Calculated properties

In₈Te₃Se₃S₂ (No. 6); HSE06@PBE; calculated E_gap 0.83 eV
WPtS₄ (tungsten platinum sulfide) (No. 187); PBE+D3(BJ); mean atomic volume 18.1 A^3/atom
InAl₂P₃ (indium aluminum phosphide) (No. 36), ε_biax = -2.25% in the (001) plane, all other strains zero; DFT-PBE; average nearest-neighbor distance 2.372 Å; min. Al–1NN distance 2.337 Å; distance from aluminum to the furthest atom in its first coordination sphere 2.372 Å
CaCu₃Sn₄O₁₂ (calcium copper tin oxide) (No. 204); MACE-MPA-0 (machine-learned potential); heat of formation -1.57 eV atom⁻¹
LaHO₂ (No. 11); TPSS; calculated minimum direct band gap 4.373 eV
brucite-type H₂CdO₂, uniaxial strain ∥ [0001]: -1.5%; PBE+D3(BJ); mean atomic volume 9.9 A^3/atom; vs expt.: unstrained H2CdO2 (Cm): volume = 9.85 Å³/atom (diffraction)
ZrHfO₄ (zirconium hafnium oxide) (No. 115), under 6 GPa; PET-OMAD-S (machine-learned potential); mean atomic volume 10.6 A^3/atom
W-Ir-Ag compound W₂IrAg (No. 25), under 3 GPa; optB86b-vdW; mean density of states in a window of roughly ±0.2 eV centred on EF 0.652 states/eV per atom; average band velocity magnitude at EF 3.978 10⁵ m/s